Simulation summary

At the rev-vdW-DF2 level, KNbO3 (Pm-3m) shows a modulus of elasticity in shear (isotropic) of 118 GPa, an E (polycrystalline average) of 292 GPa, a Poisson coefficient ν in the isotropic approximation of 0.235, a c11 of 404 GPa, a c12 of 74.2 GPa and a c13 of 74.2 GPa. As measured, KNbO3 (Pm-3m) has a C11 of 255 GPa (cubic, high-temperature cubic phase) and a C12 of 80 GPa (cubic perovskite). According to HSE, D019 Mn3Ge has a cell length a of 5.755 Å and a lattice parameter c of 4.539 Å. As measured, it has a = 5.36, c = 4.32 Å (hexagonal DO19). At the r²SCAN+D3 level, CdI2-type cobalt dibromide (remark: D3 may have made this false) shows a ΔH_f of -0.63 eV per atom. Experiment gives it a formation enthalpy of -232.1 kJ/mol (C6, 298 K). At the GGA-PBE level, indium(III) antimonide (InSb) shows a volume per atom of 36.5 Å³ per atom. When it is measured, the volume is 33.98 Å³/atom (diffraction).